Calculated properties

Within LDA, WIrCu4 (F-43m, #216) is found to have a bulk modulus K of 285 GPa. Ga6P2AsSb3 (P3m1) (+2% biaxial strain in the (0001) plane) was studied in HSE06, where its theoretical band-gap energy equals 0.21 eV. Within MACE-MPA-0 (machine-learned potential), Sc3Ir2Hg3 (P-62m, #189) (fixed Sc3Ir2Ag3 cell) is found to have a shear modulus (VRH average) of 43.11 GPa, a polycrystalline Young's modulus (Hill) of 115.0 GPa, an elastic stiffness coefficient c11 of 191.6 GPa, an elastic stiffness coefficient c12 of 100.6 GPa, an elastic stiffness coefficient c13 of 78.68 GPa and an elastic stiffness coefficient c33 of 154.3 GPa. Within PBEsol, Mg2Pt2Si3 (C2/m, #12) is found to have a ΔEf of -0.58 eV per atom. triclinic tetrathiafulvalene (C6H4S4) (P = 1 GPa) was studied in DD-r²SCANH, where its theoretical smallest valence-to-conduction band gap at the same k-point equals 3.337 eV. Within r2SCAN, Cs2CaMn2Te4 (C2/m, #12) (under biaxial strain of +2.4% in the (010) plane) (remark: doubtful) is found to have a CBM effective mass of 3.34 m₀. Within HSE06, zinc germanium nitride (R3m, #160) is found to have a theoretical smallest valence-to-conduction band gap at the same k-point of 0.532 eV. Experimentally, ZnGeN2 (Pna21) has a band gap of 3.2 eV (powder, diffuse reflectance at room temperature). Mo4GeC2As (P-6m2, #187) was studied in PBEsol, where its average DOS within approximately ±0.2 eV of the Fermi level equals 0.586 states/eV per atom. MgHg2ZnTe4 (P-4m2) was studied in r²SCAN+rVV10+SOC, where its reciprocal of the direction-averaged inverse hole effective mass equals 0.117 m₀. ordered Mg0.25Cd0.75Se (C2/m, #12) (+1% [100] uniaxial strain) was studied in HSE06, where its distance from Cd to its farthest first-shell neighbor equals 2.851 Å and its mean lateral strain ε_lat equals -0.283 %. Within PBEsol, Hf5Se4 (I4/m, #87) is found to have an average DOS within approximately ±0.2 eV of the Fermi level of 0.456 states/eV per atom, a shear modulus (VRH average) of 52.40 GPa, a polycrystalline Young's modulus (Hill) of 133.1 GPa, an elastic stiffness coefficient c11 of 140.9 GPa, an elastic stiffness coefficient c12 of 61.25 GPa and an elastic stiffness coefficient c13 of 75.67 GPa. Within HSE06, iron monosilicide (Pm-3m, #221) (+1.5% equibiaxial strain in (111), other strain components zero) (remark: doubtful: the k-mesh, or the interpolation on it, may be too coarse) is found to have an average DOS within approximately ±0.2 eV of the Fermi level of 0.049 states/eV per atom. Within HSEsol, CdSn4S2Te3 (I4/mmm) is found to have an atomic volume of 27.6 Å³/atom. Mn7Pb (Fm-3m) (on the lattice of Mn7Ge) was studied in PBEsol+DMFT, where its highest long-lived on-site d-electron moment in the paramagnetic (PM) phase equals 3.571 μB and its largest instantaneous d-shell moment m_inst equals 3.719 μB. AgCu4AuSn2 (Pmm2) was studied in r2SCAN, where its atomic volume equals 15.7 Å³/atom. PuGe2 (C2/c, #15) (+1.5% [001] uniaxial strain) was studied in PBEsol (remark: doubtful: the cells may differ in a second way, such as a distortion that only some of them made, so their differences needn't come from the stated change), where its mean lateral strain ε_lat equals -0.593 %. Ag2NiAl3 (P3m1) was studied in MACE-MPA-0 (machine-learned potential), where its bulk modulus K equals 90 GPa. BePb2SnTe4 (P2/m, #10) was studied in MACE-MPA-0 (machine-learned potential), where its shear modulus (VRH average) equals 14.20 GPa, its polycrystalline Young's modulus (Hill) equals 36.90 GPa, its Hill-averaged Poisson ratio equals 0.299, its vL (polycrystal) equals 2.651 km/s, its S-wave velocity of the polycrystalline material equals 1.420 km/s and its Debye temperature from elastic wave velocities equals 150.3 K. Within OFR2, bismuth nickelate (Imma, #74) is found to have an atomic volume of 11.0 Å³/atom. carbon ditelluride (Pbcn, #60) (under biaxial strain of -1.2% in the (001) plane) was studied in HSE06+D3, where its distance from Te to its farthest first-shell neighbor equals 1.896 Å. Within PBEsol, K5PtCuO2 (P4/mmm) is found to have an elastic stiffness coefficient c33 of 71.89 GPa, an elastic stiffness coefficient c44 of 7.72 GPa, a Hill-averaged Poisson ratio of 0.273, a vL (polycrystal) of 3.522 km/s, a S-wave velocity of the polycrystalline material of 1.969 km/s and a Debye temperature from elastic wave velocities of 214.2 K. Within PBEsol+DMFT, ZrCr6Ge6 (P6/mmm, #191) (-2.25% [0001] uniaxial strain) is found to have a highest long-lived on-site d-electron moment in the paramagnetic (PM) phase of 0.439 μB, a largest instantaneous d-shell moment m_inst of 1.985 μB and a mass enhancement m*/m of 1.413. In3Al2P2N2As (Pm, #6) (+1% [001] uniaxial strain) was studied in SG4, where its atomic volume equals 19.3 Å³/atom. Within r2SCAN, Pb5Bi2O2 (P4/mmm, #123) (fixed Ba5Bi2O2 cell) is found to have a mean nearest-neighbor separation of 2.880 Å and an average distance from the Pb site to its 2 nearest neighbors of 2.683 Å.